First-principles data

When rhombohedral AlInO₃ (R3m, no. 160) is calculated with rev-vdW-DF2, the CBM effective mass is 0.26 m0.

We ran DFT-PBEsol on GaAl2BN4 (I-42m) (-0.8% biaxial strain in the (100) plane) and found that its compression modulus is 238 GPa.

We ran WC on cubic magnesium oxide (Fm3̄m, no. 225) and found that its average volume per atom is 9.4 Å^3/atom. Experimentally, it has a volume of 9.33 Å³/atom (298 K, diffraction).

We ran DFT-PBEsol on tetragonal TaWGe₂Si₂ (P4/mmm, no. 123) and found that its E_f is -0.31 eV per atom.

When trigonal ordered In₀.₅Ga₀.₅N (P3m1, no. 156) is calculated with PBEsol on HSE06 bands + SOC, the basal-plane hole mobility at room temperature is 56.19 cm²/Vs, the out-of-plane (c-axis) hole mobility at room temperature is 32.71 cm²/Vs, the average hole mobility in the strained plane at room temperature is 56.19 cm²/Vs and the μh (300 K, perpendicular to the strained plane) is 32.71 cm²/Vs.

When zinc-blende indium phosphide (F4̄3m, no. 216) is calculated with GFN1-xTB (tight binding), the average volume per atom is 26.7 Å^3/atom. As measured, InP (F-43m) has a volume of 25.27 Å³/atom (diffraction).

When zinc-blende GaAs (F-43m) (-3% biaxial strain in the (001) plane, other dimensions held) is calculated with DFT-PBEsol, the mean nearest-neighbour distance is 2.403 Å, the shortest Ga nearest-neighbour distance is 2.403 Å and the longest Ga–neighbour distance in the first coordination sphere is 2.403 Å.

We ran GW (G₀W₀@PBE) on cubic potassium fluorosilicate (Fm3̄m, no. 225) and found that its calculated band-gap energy is 11.96 eV. Measurements on it find an optical gap of 9.6 eV (powder, 7.3 K, exciton peak in synchrotron VUV luminescence excitation spectrum).

We ran SCAN on trigonal ordered Si₀.₅Ge₀.₅ (P3̄m1, no. 164) (+1% biaxial strain in the (0001) plane) and found that its strain energy is 2.907 meV/atom and its ⟨σ∥⟩ (tension positive) is 2.117 GPa.

When rhombohedral SrK₂C₂O₆ (R3̄m, no. 166) is calculated with MACE-MPA-0 (machine-learned potential), the lowest zone-center optical phonon frequency (negative if imaginary) is 63.93 cm^-1.

We ran DFT-PBEsol on lonsdaleite germanium and found that its C44 is 37.61 GPa, its Poisson's ratio (Hill) is 0.215, its theoretical Vickers hardness (Hv, empirical model) is 6.962 GPa, its longitudinal sound velocity vl (polycrystalline) is 4.897 km/s, its vt (polycrystal) is 2.952 km/s and its Debye temperature ΘD from the average sound velocity is 342.7 K. As measured, Ge (Fd-3m) has a longitudinal speed of sound of 5.32 km/s and a transverse speed of sound of 3.1 km/s (293 K). As measured, Ge (diamond cubic, Fd-3m) has a Poisson's ratio of 0.278 (125 to 375 K). As measured, Ge (diamond, Fd-3m) has a Vickers hardness of 780 kgf/mm² and a Debye temperature of 374 K (300 K).

When rhombohedral BAlP₂ (R3m, no. 160) is calculated with DFT-PBEsol, the static k value is 11.0.